Computed values

## Hf4ScN5 [I4/m, No. 87]
MACE-MPA-0 (machine-learned potential) results
formation energy: -1.89 eV/atom

## InAlGa2As3Sb [Cm]
DFT-r2SCAN results
formation energy: -0.40 eV/atom

## NbTaC [P3m1, No. 156]
DFT-PBEsol results
remark: doubtful: it includes the strain energy of another functional's geometry
formation energy: -0.61 eV/atom

## Ga3SbS4 [I4/mmm, No. 139]
MACE-MPA-0 (machine-learned potential) results
formation energy: -0.29 eV/atom

## CdHgTe2 [R3m]
DFT-PBEsol results
formation energy: -0.26 eV/atom

## α-GeSe, isolated sheet, 1 ML
rev-vdW-DF2 results
formation energy: -0.13 eV/atom

## Rh2FeMn [Fm-3m, No. 225]
DFT-PBEsol results
remark: doubtful
formation energy: -0.01 eV/atom

## rock-salt SnSe [Fm-3m, No. 225]
PET-OMAD-S (machine-learned potential) results
formation energy: -0.45 eV/atom
measured: SnSe (Pnma): formation enthalpy = -0.459 eV/atom

## BiSbSeTe2 [Pm, No. 6], isolated sheet, 1 ML
DFT (LDA) results
formation energy: -0.14 eV/atom

## CaGeSi [R3m]
optB86b-vdW results
remark: doubtful: it includes the strain energy of another functional's geometry
formation energy: -0.47 eV/atom

## delta-TiH2 [Fm-3m]
SevenNet-l3i5 (machine-learned potential) results
formation energy: -0.49 eV/atom
measured: formation enthalpy = -144.4 kJ/mol, or -0.4987 eV/atom (powder, experimental value quoted from a compilation)

## In3Se2S [Cm], sheet, 1 layer
PBE+D3(BJ) results
formation energy: -0.45 eV/atom

## ZnSn7O8 [Cm, No. 8], isolated sheet, 1 ML
SevenNet-0+D3(BJ) (machine-learned potential) results
remark: doubtful: it relaxed to a cell whose proportions differ from the given one's by over 8%
formation energy: -1.26 eV/atom

## SnGeSi4 [Imm2, No. 44]
DFT-PBE results
remark: doubtful: it includes the strain energy of another functional's geometry
formation energy: 0.11 eV/atom

## Al4Sb3As [P-43m]
PET-MAD-S 1.6 (machine-learned potential) results
formation energy: -0.33 eV/atom

## D019 AlMg3
revPBE+D3(BJ) results
formation energy: 0.01 eV/atom

## Ni2AuInBi [P3m1]
DFT (LDA) results
remark: doubtful: it includes the strain energy of another functional's geometry
formation energy: 0.01 eV/atom

## Sn8CuAu [C222, No. 21]
DFT (LDA) results
remark: doubtful: it includes the strain energy of another functional's geometry
formation energy: -0.05 eV/atom

## PtZrS2Te2 [Pm, No. 6], isolated sheet, 1 ML
PET-MAD-S 1.6 (machine-learned potential) results
remark: doubtful: it includes the strain energy of another functional's geometry
formation energy: -0.85 eV/atom

## Pt2Si [Pnma, No. 62]
DFT-PBEsol results
formation energy: -0.66 eV/atom
measured: Pt2Si (I4/mmm): formation enthalpy = -213 kJ/mol (298 K)

## Zr3SrBa2O9 [P-3m1, No. 164]
AM05 results
remark: doubtful: it includes the strain energy of another functional's geometry
formation energy: -3.24 eV/atom

## In4SbAs2P [P-42m]
DFT (LDA) results
formation energy: -0.16 eV/atom

## YCl [R-3m, No. 166], isolated sheet, 1 ML
vdW-DF-C09 results
formation energy: -1.67 eV/atom

## RhIrO4 [Cmmm]
DFT-PBE results
formation energy: -0.84 eV/atom